We ran revPBE0 on trigonal InAl₅PSb₅ (space group #156) and found that its volume per atom is 29 Å³/atom.

We ran PBEsol on rhombohedral Ta₃FeCo₇Sn (space group #160) (at 3 GPa) and found that its volume per atom is 12 Å³/atom.

When rhombohedral Al₃ScO₆ (space group #148) is calculated with MACE-MPA-0 (machine-learned potential), the enthalpy of formation is -3.1 eV per atom.

We ran MS2 on hexagonal KCuSe (space group #194) and found that its volume per atom is 24 Å³/atom. Experiment gives KCuSe (P63/mmc) a volume of 24.06 Å³/atom (diffraction).

When hexagonal Ga₂TeSe (space group #187) is calculated with rev-vdW-DF2, the softest optical mode frequency at q = 0 (negative if unstable) is 20.08 cm^-1.

We ran TM on tetragonal TiMn₂Mg (space group #123) (remark: doubtful) and found that its DOS near E_F (about ±0.2 eV) is 0.884 states/eV per atom, its avg. Fermi velocity v_F is 2.475 10⁵ m/s, its spin polarisation in the vicinity of the Fermi level is -55.11 % and its largest local magnetic moment (spin contribution) is 2.343 μB.

When cubic VO (space group #216) is calculated with revTPSS (remark: not the ground state), the volume per atom is 12 Å³/atom. Experiment gives VO (Fm-3m) a volume of 8.74 Å³/atom (diffraction).

When trigonal HfSn₄Se₁₀ (space group #164) (+1.5% biaxial strain in the (0001) plane, other dimensions held) is calculated with rev-vdW-DF2, the theoretical bandgap is 0.3 eV.

We ran TM on monoclinic CoIn₂Si₂ (space group #12) (remark: doubtful: it includes the strain energy of another functional's geometry) and found that its enthalpy of formation is 0.0 eV per atom.

We ran WC on CrCo3 (space group I4/mmm) (remark: doubtful: the run may have ended in a false, metastable or unconverged electronic or spin state) and found that its total magnetic moment per atom is 0.0 μB/atom.

We ran PBEsol on monoclinic Ni₃S₄ (space group #12) and found that its DOS near E_F (about ±0.2 eV) is 0.569 states/eV per atom.

We ran MACE-MPA-0 (machine-learned potential) on CsGeSb (space group P63mc) and found that its enthalpy of formation is -0.2 eV per atom.

We ran AM05 on CdMg2ZnS4 (space group P3m1) and found that its direction-averaged hole mass m_h (harmonic mean) is 0.550 m_e, its isotropic shear modulus μ (Hill approximation) is 19.90 GPa, its Young's modulus (Voigt–Reuss–Hill average) is 53.69 GPa, its c11 is 85.12 GPa and its c12 is 46.77 GPa.

We ran PBEsol on tetragonal NiAgGa₄ (space group #123) (-2% uniaxial strain along [001]) (remark: doubtful) and found that its energy difference ΔE with respect to the unstrained lattice is 0.919 meV per atom.

We ran SevenNet-l3i5 (machine-learned potential) on monoclinic Ca₄SiGe₃ (space group #8) and found that its bulk modulus K is 43 GPa.

When NbWMoCo5 (space group Amm2) is calculated with optB88-vdW, the total magnetic moment per atom is 0.1 μB/atom.

We ran rVV10 on triclinic C₈H₆N₂O₂S₄ (space group #2) (at 0.5 GPa) (remark: doubtful: the cell isn't fully relaxed) and found that its volume per atom is 12 Å³/atom. In the lab, C8H6N2O2S4 (P-1) at ambient pressure shows a volume of 12.81 Å³/atom (298 K, diffraction).

When PbCd3Te4 (space group R3m) is calculated with PET-OMAD-S (machine-learned potential), the volume per atom is 37 Å³/atom.

We ran r²SCAN on monoclinic Ag₄Zn₂TiGeS₈ (space group #5) (on the lattice of Ag4Zn2TiGeSe8) and found that its average electron effective mass is 0.33 m_e.

We ran HSE06 on cubic CsMnCl₃ (-1.5% biaxial strain in the (001) plane) and found that its largest local magnetic moment (spin contribution) is 4.517 μB.

When tetragonal In₄GeSb₂Se (space group #121) is calculated with HSE06 (remark: doubtful: the gap is so narrow that the bands may be inverted), the average electron effective mass is 0.02 m_e.

We ran HSE06 on CaMg5As4 (space group P-3m1) and found that its volume per atom is 22 Å³/atom.

We ran HSE06+D3 on cubic Xe (space group #225) (started as R-3m) and found that its theoretical bandgap is 7.4 eV. When Xe (solid) is measured, the band gap is 9.3 eV (solid, at zero pressure).

When monoclinic Si₄CSn₃ (space group #8) is calculated with r²SCAN, the min. C–1NN distance is 1.905 angstrom and the maximum distance from C to its first-shell neighbors is 2.214 angstrom.